DFT results

formula  space group  system  experiment  functional  theoretical band gap [eV]
VTiO4  I-4m2, no. 119  (110) in-plane biaxial strain of -1%  -  PBEsol  0.0
VBiO4  Cmmm, no. 65  same cell size and shape as BiNbO4  -  PBE  0.2
ordered Sn0.125Ge0.875  Cm, no. 8  (001) biaxial strain, ε_∥ = +2%, ε_⊥ = 0  Sn0.125Ge0.875 (alloy, Fd-3m): band gap 0.46 eV (film, 295 K, photoluminescence peak)  PBEsol  0.0
TmZn  Pm-3m  -  -  r2SCAN  0.0
Cs2AgAsBr6  Fm-3m  -  -  PBE  0.8
cubic SnKI3  -  same cell size and shape as RbSnI3  -  AM05  0.3
2H-SiC  P6_3mc, no. 186  -  band gap 3.2 eV (2H)  HSE06  3.2
AlCd3  P-6m2, no. 187  same cell size and shape as In3Al  -  LDA (VWN)  0.0
TiZrBa2O6  P4mm, no. 99  (110) in-plane biaxial strain of -2%  unstrained TiZrBa2O6 (alloy, Pm-3m): band gap 3.3 eV (diffuse reflectance)  PBEsol  2.5
K4ZnCSe  R3m  -  -  LDA  0.0
Re3VZrHf  P6_3mc, no. 186  (0001) in-plane biaxial strain of +3%  -  LDA  0.0
NiHgSi4  P4/mmm  at 6 GPa  -  revPBE  0.0